DFT results

r²SCAN run on CsYSeS (P21/m) finished: volume = 30.9 Å³ per atom
r²SCAN run on ScTa2C3 (scandium tantalum carbide) (Immm), (010)-oriented surface, slab: large finished: adsorption energy of H by r2SCAN = -0.27 eV
HSE06+D3 run on YScBr3 (yttrium scandium bromide) (C2/m) finished: volume = 27.0 Å³ per atom
r²SCAN run on Sc2GeTe(10-14) (R-3m), slab: large finished: adsorption energy of O by r2SCAN = -0.94 eV
r²SCAN run on Mn2O3 (manganese oxide) (Pbcn) finished: volume = 9.8 Å³ per atom [experiment: Mn2O3 (Ia-3): volume 10.43 Å³/atom (diffraction)]
r2SCAN+D4 run on ordered Ta2Se0.5S0.5 (P4/nmm) finished: bulk modulus = 85 GPa
r²SCAN run on Sm2Zr2O7 (samarium zirconium oxide) (Fd-3m), (331)-oriented surface finished: surface energy = 1.28 J/m²
r2SCAN+rVV10 run on BiReO5 (bismuth rhenium oxide) (P-1) finished: calculated least direct gap = 3.11 eV
r²SCAN run on GaTe (R3m), gap: HSE06, wavelength: 589, thickness: 500 finished: calculated Kane energy of the transition across the least direct gap = 2.31 eV
r2SCAN+rVV10 run on Ba13B66 (Amm2) finished: calculated band gap = 0.00 eV
r²SCAN run on Mo3N3H (P-3m1) finished: density = 8.30 g/cm³, cohesive energy = 5.23 eV/atom, states at Fermi level = 0.35 per eV per atom
r2SCAN-L run on Zr7Ni4As8 (zirconium nickel arsenide) (Pm) finished: net moment = 0.00 μB per atom
the study of adsorption in HSE06+D4 (starting from r2SCAN+rVV10's structures) run on BaHgSe2 (barium mercury selenide) (Pmc21), (120)-oriented surface finished: adsorption energy of O by HSE06+D4 = 1.61 eV, adsorption energy of S by HSE06+D4 = 0.25 eV, adsorption energy of O less that of S by HSE06+D4 = 1.36 eV
HSE06 run on Hf3Sn7O20 (hafnium tin oxide) (P2/m) finished: volume = 12.2 Å³ per atom
r2SCANh run on Ca2AuN (R-3m) finished: net moment = 0.00 μB per atom
r2SCAN+rVV10 run on TlInTeO6 (Cmmm) finished: density = 7.85 g/cm³, energy above competing phases = 43 meV/atom, cohesive energy = 4.03 eV/atom
r2SCAN+rVV10 run on Y3Bi2Se (yttrium bismuth selenide) (P-3m1), neutral selenium monovacancy, Se-rich finished: defect formation energy = 4.78 eV
r²SCAN run on intermetallic Ta2Co5Ir (P4/mmm) finished: volume = 12.5 Å³ per atom
DD-r2SCANH with spin-orbit coupling run on Tl3NbS4 (thallium niobium sulfide) (Pnma) finished: excess of the least direct gap over the band gap by DD-r2SCANH = 0.07 eV
r²SCAN run on BiAsO3(100) (P2/c) finished: surface energy = 0.15 J/m²
r²SCAN run on Cu2Th3S7 (copper thorium sulfide) (P63) finished: density = 6.90 g/cm³, energy above competing phases = -30 meV/atom, cohesive energy = 5.68 eV/atom
r²SCAN run on HgZn2O3 (mercury zinc oxide) (Fdd2) finished: volume = 13.4 Å³ per atom
r²SCAN run on Ru4SbAs3 (Pm) finished: density = 9.68 g/cm³, energy above competing phases = 67 meV/atom, cohesive energy = 4.77 eV/atom, states at Fermi level = 0.18 per eV per atom
r²SCAN run on MnPdSb4 (P2/m) finished: bulk modulus = 64 GPa